{"compound": "Ti3AlN2", "space_group": "P6_3/mmc", "system": "lattice parameters set to Ti3GaN2 values", "method": "PBEsol", "DOS within ~0.4 eV of E_F [states/eV per atom]": 0.438}
{"compound": "Cd5HgTe6", "space_group": "P3m1", "method": "PBEsol", "C33 [GPa]": 70.79, "C44 [GPa]": 11.41, "ν_H": 0.350, "longitudinal wave velocity of the polycrystalline aggregate [km/s]": 3.103, "aggregate shear-wave velocity V_S [km/s]": 1.489, "Debye temperature from elastic constants [K]": 153.5}
{"compound": "GaAl3InBAs6", "space_group": "Cm", "method": "r²SCAN", "effective mass of electrons [mₑ]": 0.13}
{"compound": "Sc2RuZn2", "space_group": "I4/mmm", "method": "PBEsol", "remark": "without LO-TO splitting", "highest-frequency Γ mode without LO–TO splitting [cm^-1]": 307}
{"compound": "TaPt4", "space_group": "I4/m", "method": "SevenNet-l3i5 (machine-learned potential)", "remark": "without LO-TO splitting", "highest-frequency Γ mode without LO–TO splitting [cm^-1]": 152}
{"compound": "TiMoN", "space_group": "P4/nmm", "method": "HSE06", "lowest q = 0 optical phonon frequency ν_opt (minus sign if imaginary) [cm^-1]": 146.6}
{"compound": "Cd3In2GaBi3S3", "space_group": "Cm", "method": "HSE06", "theoretical band gap E_g [eV]": 0.0}
{"compound": "AgI", "space_group": "Fm-3m", "method": "PBEsol", "largest normal-mode wavenumber at the simulation cell's Brillouin-zone center [cm^-1]": 109.4}
{"compound": "La5YO9", "space_group": "P3m1", "method": "r²SCAN", "lowest q = 0 optical phonon frequency ν_opt (minus sign if imaginary) [cm^-1]": 51.14, "Tr(κ_L)/3 at 300 K [W/m·K]": 2.369, "lattice thermal conductivity κ_⊥ (normal to c) at 300 K [W/m·K]": 2.460, "κ_L along the c axis at 300 K [W/m·K]": 2.186, "mean phonon thermal conductivity κ_ph at 300 K, excluding phonon-isotope scattering [W/m·K]": 2.369}
{"compound": "HfSc3Ta4Ga4", "space_group": "I4mm", "system": "-4.5% uniaxial deformation along [100]", "method": "PBEsol", "DOS within ~0.4 eV of E_F [states/eV per atom]": 0.782, "uniaxial stress (tension positive) [GPa]": -12.71}
{"compound": "Mg2Sn2SSe3", "space_group": "Pmm2", "method": "r²SCAN", "remark": "without LO-TO splitting", "highest-frequency Γ mode without LO–TO splitting [cm^-1]": 243}
{"compound": "TiW2C2", "space_group": "Immm", "method": "HSE06", "ΔH_f [eV/atom]": -0.4}
{"compound": "Ag2Al2SSe3", "space_group": "C2", "method": "PET-OMAD-S (machine-learned potential)", "average volume per atom [Å^3/atom]": 23}
{"compound": "Rb2Cu2HfS4", "space_group": "C222", "method": "HISS+SOC", "effective mass of electrons [mₑ]": 0.55}
{"compound": "Hg6Se5S", "space_group": "C2", "method": "LDA", "effective mass of electrons [mₑ]": 1.37}
{"compound": "MgMoCu2", "space_group": "P4/mmm", "method": "PET-OMat-S (machine-learned potential)", "C44 [GPa]": 93.22, "ν_H": 0.321, "longitudinal wave velocity of the polycrystalline aggregate [km/s]": 5.006, "aggregate shear-wave velocity V_S [km/s]": 2.571, "Debye temperature from elastic constants [K]": 353.1}
{"compound": "MgY2GeO6", "space_group": "R-3", "method": "HSE06", "theoretical E_g^dir [eV]": 6.813}
{"compound": "Hg2SiGePAs3", "space_group": "P1", "method": "HSE06", "theoretical band gap E_g [eV]": 0.4}
{"compound": "PoGa2Te4", "space_group": "I4/m", "method": "r²SCAN+D3(BJ)", "remark": "doubtful", "hole effective mass (harmonic mean over directions) [mₑ]": 0.435}
{"compound": "Al4NP2As", "space_group": "P-4m2", "method": "HSE06", "C33 [GPa]": 130.2, "C44 [GPa]": 67.62, "ν_H": 0.270, "Vickers hardness predicted by an empirical model [GPa]": 8.404, "longitudinal wave velocity of the polycrystalline aggregate [km/s]": 7.660, "aggregate shear-wave velocity V_S [km/s]": 4.299}
{"compound": "BaAg2Cl8", "space_group": "I422", "method": "HSE06", "remark": "doubtful: it includes the strain energy of another functional's geometry", "ΔH_f [eV/atom]": -0.9}
{"compound": "NiAs-type AuSn", "system": "+0.5% uniaxial deformation along [11-20]", "method": "LAK", "DOS within ~0.2 eV of E_F [states/eV per atom]": 0.307, "average Fermi velocity [10⁵ m/s]": 11.80}
{"compound": "CaPdPtGe2", "space_group": "I-4m2", "method": "BLYP", "ΔH_f [eV/atom]": -0.7}
{"compound": "WSi3C4", "space_group": "Amm2", "method": "r²SCAN+SOC", "DOS within ~0.2 eV of E_F [states/eV per atom]": 0.286}
{"compound": "CaF2", "space_group": "Fm-3m", "system": "-2.25% uniaxial strain along [111]", "method": "r²SCAN+D3(BJ)", "theoretical E_g^dir [eV]": 8.276, "experiment": "unstrained CaF2 (Fm-3m): smallest direct gap 12.1 eV (far-UV reflectance)"}
{"compound": "Y6AlGaN2", "space_group": "Fm-3m", "system": "strained +2.25% in shear between [110] and [001]", "method": "LDA", "DOS within ~0.2 eV of E_F [states/eV per atom]": 0.359, "E_strain [meV/atom]": 2.108, "σ_shear [GPa]": 1.486}
{"compound": "CdAl2SeTe3", "space_group": "P1", "method": "PBEsol", "ε_∞ (isotropic average)": 7.987, "polarization-averaged long-wavelength refractive index": 2.826}
{"compound": "BaZnO2", "space_group": "P3_121", "method": "PET-MAD-S 1.6 (machine-learned potential)", "lowest q = 0 optical phonon frequency ν_opt (minus sign if imaginary) [cm^-1]": 73.90}
{"compound": "Ti2CdC", "space_group": "P63/mmc", "method": "HSE06", "average volume per atom [Å^3/atom]": 15}
{"compound": "hexagonal Ga2S3", "system": "(0001)-plane biaxial strain: +2%", "method": "r²SCAN", "remark": "without LO-TO splitting", "highest-frequency Γ mode without LO–TO splitting [cm^-1]": 402, "experiment": "unstrained Ga2S3 (Cc): highest zone-centre phonon 407 cm⁻¹ (powder, Raman scattering)"}
{"compound": "Ir3Zn", "space_group": "P4/mmm", "method": "MACE-MPA-0 (machine-learned potential)", "incompressibility [GPa]": 268}
{"compound": "RbLiSO4", "space_group": "F-43m", "method": "PBEsol", "ΔH_f [eV/atom]": -2.0}